GW (G0W0@PBE) run on NaCl-type CaS, at 4 GPa finished: calculated smallest direct gap = 4.860 eV; vs lab value: CaS (NaCl type, Fm-3m) at ambient pressure: smallest direct gap 5.34 eV (single crystal, 2 K, direct gap at X point)
PBEsol run on SrBi2O6 (P-31m) (remark: without LO-TO splitting) finished: highest optical phonon frequency at Γ = 559 cm⁻¹
RPBE run on Mg2Si (Fm-3m), +3% uniaxial strain along [111] finished: E_strained − E_unstrained = 5.875 meV per atom, σ_uniaxial (tensile > 0) = 2.782 GPa
PET-MAD-S 1.6 (machine-learned potential) run on zinc-blende GaSb (F-43m), -1.2% biaxial strain in the (001) plane finished: atomic volume = 29 Å3/atom
PBEsol run on rocksalt TaC (Fm-3m), +3.6% uniaxial strain along [001], other dimensions held finished: ρ0λ within the basal plane = 7.063 10⁻¹⁶ Ω m², ρλ product along [001] = 7.319 10⁻¹⁶ Ω m², E_strained − E_unstrained = 28.36 meV per atom, σ_uniaxial (tensile > 0) = 22.56 GPa
MACE-MPA-0 (machine-learned potential) run on WTaGe2Si2 (P4mm) (remark: without LO-TO splitting) finished: highest optical phonon frequency at Γ = 305 cm⁻¹
PBEsol run on KCdAs (P4/nmm) finished: second-order elastic constant C33 = 43.24 GPa, second-order elastic constant C44 = 12.92 GPa, Poisson's ratio (Voigt–Reuss–Hill average) = 0.256, polycrystalline longitudinal sound velocity = 3.361 km s⁻¹, polycrystalline transverse sound velocity = 1.925 km s⁻¹, ΘD (elastic) = 212.6 K
PET-OMAD-S (machine-learned potential) run on CaCN2 (R-3m) finished: atomic volume = 14 Å3/atom; vs lab value: volume 14.54 Å³/atom (diffraction)
PBEsol run on β-tin Si (I41/amd) finished: atomic volume = 15 Å3/atom; vs lab value: Si (Fd-3m): volume 20.02 Å³/atom (298 K, diffraction)
PBE run on alpha-Sc, at 1.5 GPa finished: electronic density of states near the Fermi level (within about 0.2 eV) = 1.960 states/eV per atom, mean magnitude of the group velocity on the Fermi surface = 2.333 10⁵ m/s, Drude plasma energy ħω_p averaged over directions = 3.875 eV, free-carrier plasma energy in the ab plane = 3.162 eV, c-axis unscreened plasma energy = 5.005 eV, ρ × λ (directional average) = 8.832 10⁻¹⁶ Ω m²
SevenNet-l3i5 (machine-learned potential) run on WC-type NbN (P-6m2) (remark: without LO-TO splitting) finished: highest optical phonon frequency at Γ = 540 cm⁻¹
HSE06@PBE run on antifluorite Li2Te (Fm-3m), at 1.5 GPa finished: calculated band gap Eg = 3.0 eV
PBEsol run on LaRhSi3 (I4mm) finished: electronic density of states near the Fermi level (within about 0.2 eV) = 0.354 states/eV per atom, Drude plasma energy ħω_p averaged over directions = 4.118 eV, free-carrier plasma energy in the ab plane = 4.277 eV, c-axis unscreened plasma energy = 3.780 eV, ρ × λ (directional average) = 16.96 10⁻¹⁶ Ω m², ρ0λ within the basal plane = 15.98 10⁻¹⁶ Ω m²
PBEsol run on NiAs-type PdSb, +3% biaxial strain in the (0001) plane finished: electronic density of states near the Fermi level (within about 0.2 eV) = 0.518 states/eV per atom, mean magnitude of the group velocity on the Fermi surface = 7.370 10⁵ m/s, Drude plasma energy ħω_p averaged over directions = 6.716 eV, free-carrier plasma energy in the ab plane = 6.936 eV, c-axis unscreened plasma energy = 6.253 eV, ρ × λ (directional average) = 9.728 10⁻¹⁶ Ω m²
PET-MAD-S 1.6 (machine-learned potential) run on InCu2Sb (P-6m2) finished: arithmetic mean of the Voigt and Reuss shear moduli = 26.02 GPa, Young's modulus (Voigt–Reuss–Hill average) = 70.66 GPa, second-order elastic constant C11 = 112.8 GPa, second-order elastic constant C12 = 85.38 GPa, second-order elastic constant C13 = 52.85 GPa, second-order elastic constant C33 = 138.5 GPa
PBE run on RuAl2 (I4/mmm) (remark: doubtful: it includes the strain energy of another functional's geometry) finished: formation enthalpy = -0.7 eV per atom
PBEsol run on BaCa3S4 (Pm-3m) finished: atomic volume = 25 Å3/atom
PBEsol run on ScInN2 (P4/mmm), -3% biaxial strain in the (001) plane, other dimensions held (remark: without LO-TO splitting) finished: highest optical phonon frequency at Γ = 516 cm⁻¹
PBEsol run on SiC (P3m1), -0.75% biaxial strain in the (0001) plane finished: relative change in the (0001) interplanar spacing = 0.170 %
MEAM (force field) run on L12 PtCu3, -0.75% biaxial strain in the (111) plane finished: lowest zone-centre optic mode frequency (negative when imaginary) = 108.8 cm⁻¹
PET-OMAD-S (machine-learned potential) run on Sc2PC2 (I4/mmm) finished: arithmetic mean of the Voigt and Reuss shear moduli = 67.33 GPa, Young's modulus (Voigt–Reuss–Hill average) = 175.3 GPa, second-order elastic constant C11 = 217.5 GPa, second-order elastic constant C12 = 161.5 GPa, second-order elastic constant C13 = 32.30 GPa, second-order elastic constant C33 = 447.5 GPa
PBE run on cubic BAs, at 12 GPa finished: Poisson's ratio (Voigt–Reuss–Hill average) = 0.191, polycrystalline longitudinal sound velocity = 8.146 km s⁻¹, polycrystalline transverse sound velocity = 5.033 km s⁻¹, ΘD (elastic) = 704.2 K; vs lab value: BAs (cubic, F-43m) at ambient pressure: Poisson's ratio 0.22; BAs (zincblende, F-43m) at ambient pressure: Debye temperature 800 K
PBEsol run on InAl2P3 (I-4m2) (remark: doubtful) finished: average electron effective mass = 0.33 m_0
PBEsol run on CdMgS2 (R3m) finished: arithmetic mean of the Voigt and Reuss shear moduli = 17.38 GPa, Young's modulus (Voigt–Reuss–Hill average) = 47.57 GPa, second-order elastic constant C11 = 90.33 GPa, second-order elastic constant C12 = 49.13 GPa, second-order elastic constant C13 = 42.52 GPa